Computed values

formula & symmetry & system & functional & remark & result & lab value \\
\hline
Co$_5$Ni$_3$Pt$_2$ & Amm2 & - & HSE06 hybrid DFT & - & calculated electronic band gap 0.00 eV & - \\
Pd$_3$CoPtNi$_5$ & Pm & +3% biaxial strain in the (001) plane & EAM (force field) & - & strain energy 13.59 meV/atom; average in-plane stress (tensile positive) 5.295 GPa & - \\
CuGaO2 & Pna21 & -0.8% uniaxial strain along [001] & PET-OMat-S (machine-learned potential) & - & strain energy 0.329 meV/atom; σ$_{uniaxial}$ (tensile > 0) -1.061 GPa & - \\
C$_{10}$H$_4$F$_3$NO$_2$S & P2$_1$/c & at 6 GPa & PET-OMat-S+D3(BJ) (machine-learned potential) & - & atomic volume 8.9 A^3/atom & C10H4F3NO2S (P21/c) at ambient pressure: volume 11.35 Å³/atom (120 K, diffraction) \\
Cr$_3$HfCN$_3$ & P4/mmm & - & HSE06 hybrid DFT & without LO-TO splitting & top zone-centre optical mode 747 cm-1 & - \\
wurtzite ZnS & P6$_3$mc & started as wurtzite & DFT (PBEsol) & - & softest optical mode frequency at q = 0 (negative if unstable) 69.08 cm-1; mean electronic dielectric constant ε$_∞$ 6.023; directionally averaged long-wavelength refractive index 2.454; birefringence n$_∥$ − n$_⊥$ relative to the optic axis 0.025 & ZnS (phase not stated): electronic permittivity 5.2, refractive index 2.37 (single value); ZnS (wurtzite, P63mc): size of the birefringence 0.004 (single crystal, at 1400 nm) \\
BaAg2SiS3Se & Cmc21 & - & DFT (PBEsol) & - & conduction-band effective mass 0.20 m₀ & - \\
AgInGa5 & P4/mmm & - & r2SCAN+SOC & - & calculated electronic band gap 0.00 eV & - \\
Ba$_2$SbTaO$_6$ & C2/m & - & HSE06 hybrid DFT & - & atomic volume 15.2 A^3/atom & - \\
AgRu$_2$Al$_3$In & Amm2 & +2.4% biaxial strain in the (001) plane & DFT (PBEsol) & - & density of states within about 0.4 eV of the Fermi energy 0.448 states/eV per atom; strain energy 9.687 meV/atom; average in-plane stress (tensile positive) 4.341 GPa & - \\
B$_4$SbAsP$_2$ & Pm & - & GFN1-xTB (tight binding) & - & hole eff. mass (directional harmonic avg.) 0.256 m₀ & - \\
Ag$_7$Cu & Fm$\bar{3}$m & - & EAM (force field) & - & softest optical mode frequency at q = 0 (negative if unstable) 57.85 cm-1 & - \\
beta-Li$_3$PO$_4$ & Pmn2$_1$ & -3% uniaxial strain along [100] & DFT (PBEsol) & without LO-TO splitting & top zone-centre optical mode 1025 cm-1 & unstrained Li3PO4 (Pmn21): highest zone-centre phonon 1093 cm⁻¹ (powder, infrared absorption) \\
Zr4NbC3N2 & R-3m & - & r2SCAN meta-GGA & - & calculated electronic band gap 0.00 eV & - \\
Ta$_2$AuNiCu$_2$In$_2$ & P$\bar{4}$m2 & - & HSE06 hybrid DFT & - & K$_0$ 164 GPa & - \\
Pd₂AuTe₆ & P-31m & biaxially strained by -2.4% in the (0001) plane & HSE06 hybrid DFT & - & calculated electronic band gap 0.00 eV & - \\
PtCoO2 & R-3m & -1.5% uniaxial strain along [0001] & r2SCAN meta-GGA & - & average Poisson strain 0.445 % & - \\
CaP$_2$S$_4$ & I4/m & on the lattice of CaB2S4 & DFT (PBEsol) & - & density of states within about 0.2 eV of the Fermi energy 0.375 states/eV per atom & - \\
Cd$_3$Hg$_2$S$_3$Te$_2$ & I$\bar{4}$m2 & - & HSE06 hybrid DFT & - & length of lattice vector a 4.375 angstrom; lattice parameter c 30.65 angstrom; crystallographic density D$_x$ 6.170 g/cm^3; average nearest-neighbour interatomic distance 2.633 angstrom; minimum first-shell distance around Te 2.797 angstrom; longest center-to-vertex distance in the Te coordination polyhedron 2.801 angstrom & - \\
Ag$_2$CuSiTe$_4$ & I$\bar{4}$2m & - & r2SCAN meta-GGA & - & atomic volume 28.7 A^3/atom & - \\
NaLaRuH$_6$ & F$\bar{4}$3m & - & DFT (PBEsol) & - & softest optical mode frequency at q = 0 (negative if unstable) 158.1 cm-1 & - \\
RhNi$_3$Cu$_4$ & I4/mmm & at 20 GPa & WC & - & density of states within about 0.2 eV of the Fermi energy 1.420 states/eV per atom; degree of spin polarisation around E$_F$ -29.06 %; largest local spin magnetic moment μ$_{spin}$ 0.318 μ_B & - \\
Mn$_5$Fe$_2$Pt$_7$ & P4/mmm & - & DFT (PBEsol) & not the ground state & atomic volume 14.3 A^3/atom & - \\
Ta5W4 & I4/mmm & - & r2SCAN meta-GGA & - & length of lattice vector a 9.740 angstrom; lattice parameter c 3.233 angstrom; crystallographic density D$_x$ 17.76 g/cm^3; average nearest-neighbour interatomic distance 2.770 angstrom & - \\
ZrTiGe$_2$O$_8$ & I$\bar{4}$ & +2.4% biaxial strain in the (001) plane & r2SCAN meta-GGA & - & atomic volume 10.2 A^3/atom & - \\
Ba$_3$ZrTi$_2$O$_9$ & Pmm2 & at 3 GPa & DFT (PBEsol) & - & atomic volume 13.1 A^3/atom & - \\
RbGaHf$_2$O$_6$ & P4/mmm & +4.5% biaxial strain in the (110) plane, other dimensions held & r2SCAN meta-GGA & - & calculated minimum direct band gap 2.200 eV & - \\
K$_2$SrPbI$_6$ & Fm$\bar{3}$m & - & DD-r2SCANH & - & calculated minimum direct band gap 4.979 eV & - \\
ScZrN & P$\bar{6}$m2 & - & r2SCAN meta-GGA & - & atomic volume 16.0 A^3/atom & - \\
YCo$_5$ & P6/mmm & +1.5% shear strain between [11-20] and [1-100] & DFT (PBEsol) & - & net magnetic moment μ 1.14 μ_B/atom & unstrained YCo5 (P6/mmm): saturation moment per atom 1.38 μB (average per Co atom) \\
C$_{10}$H$_{10}$At$_2$N$_2$Pd & C2/m & - & revM06 & - & calculated electronic band gap 3.94 eV & - \\
epsilon-In$_2$S$_3$ & - & +1% uniaxial strain along [11-20] & PET-OMAD-S (machine-learned potential) & - & strain energy 0.526 meV/atom; σ$_{uniaxial}$ (tensile > 0) 0.774 GPa & - \\